Calculated properties

* Cd3HgZn4Se8 (R3m): DFT (PBE) E_form -0.59 eV/atom
* Janus SnSSe: PBE+D3(BJ) E_form -0.44 eV/atom
* Al₁₂As₉SbP₂ (Pm): DFT (PBE) E_form -0.47 eV/atom
* TiNbN₂ (P-6m2): MACE-MPA-0 (machine-learned potential) E_form -1.43 eV/atom
* NbWS₂Se₂ (Cm): PBE+D3(BJ) E_form -0.88 eV/atom
* ScSbSe₂Te (R3m), 2D slab, 1 layer: SCAN (remark: doubtful: it includes the strain energy of another functional's geometry) E_form -0.96 eV/atom
* ordered PtS₀.₅SeTe₀.₅ (P3m1): PW91 (remark: doubtful: it includes the strain energy of another functional's geometry) E_form -0.32 eV/atom
* karrooite (MgTi2O5) (Cmcm): MACE-MPA-0+D3(BJ) (machine-learned potential) E_form -3.19 eV/atom [expt.: formation enthalpy -2509 kJ/mol (298 K, NIST-JANAF thermochemical tables)]